First-principles data

## Ca2CrO2Cl2 (space group I4/mmm)
DFT-PBE results
remark: not the ground state
magnetic moment per atom: 0.6 Bohr magnetons per atom

## SrHfO3 (space group Imma)
DFT-PBEsol results
remark: doubtful
reciprocal of the direction-averaged inverse hole effective mass: 2.246 m0

## KSbO3 (space group Pnma, orthorhombic), +2.4% biaxial strain in the (100) plane
DFT-PBEsol results
a: 5.559 angstrom
length of lattice vector b: 8.156 angstrom
unit-cell edge length c: 5.776 angstrom
mass per unit volume: 5.297 g cm⁻³
⟨d_NN⟩: 2.155 angstrom
min. Sb–1NN distance: 2.007 angstrom

## Ga2NAs (space group R3m, rhombohedral), +1.5% uniaxial strain along [1-100]
PBE+D3(BJ) results
DOS within ~0.2 eV of E_F: 0.134 states/eV per atom

## NiAs-type MnSe (space group P63/mmc, hexagonal), -1% biaxial strain in the (0001) plane
DFT-PBE results
remark: without LO-TO splitting
highest Γ-point phonon frequency: 193 cm-1

## ordered PbS0.25Se0.5Te0.25 (space group Cm, monoclinic), +0.75% biaxial strain in the (100) plane
MACE-MPA-0 (machine-learned potential) results
mean atomic volume: 31 Å³ per atom

## ordered MoS1.5Se0.5 (space group P3m1, trigonal), +0.5% uniaxial strain along [11-20]
PET-MAD-S 1.6+D3(BJ) (machine-learned potential) results
mean atomic volume: 18 Å³ per atom

## Ta2O5 (space group I4/mmm, tetragonal)
RPBE results
formation energy: -2.6 eV atom⁻¹
experiment: Ta2O5 (phase not stated): formation enthalpy -2100 kJ/mol (298 K)

## ordered AlP0.4As0.4Sb0.2 (space group R3m, rhombohedral)
LAK results
reciprocal of the direction-averaged inverse hole effective mass: 0.296 m0

## ordered Cd0.5Hg0.5Se0.5Te0.5 (space group P3m1, trigonal)
DFT-r2SCAN results
mean atomic volume: 32 Å³ per atom

## NaTaSO2 (space group P4/mmm, tetragonal), +1% biaxial strain in the (110) plane
DFT (LDA) results
mean atomic volume: 15 Å³ per atom

## PdNi3Ge2Si2 (space group Pm, monoclinic)
MACE-MPA-0 (machine-learned potential) results
mean atomic volume: 14 Å³ per atom

## TiW (space group Cmmm, orthorhombic)
DFT-PBE results
mean atomic volume: 16 Å³ per atom

## Ga3AlAs4 (space group Pm), +2% biaxial strain in the (001) plane, other dimensions held
DFT-PBEsol results
⟨d_NN⟩: 2.489 angstrom
min. As–1NN distance: 2.485 angstrom
largest As–ligand distance in the first coordination shell: 2.502 angstrom

## NaCl-type RbCl
DFT (LDA) results
static dielectric constant ε_0: 5
experiment: static permittivity 4.9 (NaCl structure, 300 K)

## ZrCo2 (space group Fd-3m)
DFT-PBEsol results
mean atomic volume: 13 Å³ per atom
experiment: volume 13.89 Å³/atom (diffraction)